Calculated properties

Within AM05, Ca2F2S in P-3m1 (under +3% shear between [0001] and [1-100]) (remark: without LO-TO splitting) is found to have a highest Γ-point phonon frequency of 330 cm⁻¹.
Within LDA, CdI2-type S2Si (remark: without LO-TO splitting) is found to have a highest Γ-point phonon frequency of 574 cm⁻¹. When S2Si (bulk chain structure of edge-sharing tetrahedra, Ibam) is measured, the highest zone-centre phonon is 630 cm⁻¹ (Raman).